formula  symmetry  method  remark  result  lab value
monoclinic InSnS3  C2/m  vdW-DF-cx  -  average electron effective mass 0.27 m0  -
tetragonal K3FeO4  I4/mmm  DFT (PBEsol)  -  atomic volume 17 A^3/atom  K3FeO4 (Pnma): volume = 17.15 Å³/atom (diffraction)
triclinic Li2Ba7Cd2P12O40  P-1  r2SCAN+rVV10  -  average electron effective mass 0.83 m0  -
monoclinic ScNaV2O7  C2  PBEsol+U  doubtful  directionally averaged hole effective mass (harmonic mean) 3.464 m0  -
triclinic Al3InP4S12Se4  P1  SevenNet-0+D3(BJ) (machine-learned potential)  without LO-TO splitting  highest Γ-point phonon frequency 499 cm^-1  -
orthorhombic Ca4TeSF4  Cmmm  B3PW91  -  calculated E_gap 3.7 eV  -
cubic NbMnNiAl  F-43m  DFT (r2SCAN)  -  elastic tensor component C44 117.2 GPa; Hill-averaged Poisson ratio 0.325; aggregate compressional wave velocity V_P 6.493 km s⁻¹; polycrystalline transverse sound velocity 3.308 km s⁻¹; Debye temperature from elastic wave velocities 467.3 K  -
orthorhombic Ta2C3  Cmcm  DFT (r2SCAN)  -  formation energy per atom 0.3 eV per atom  -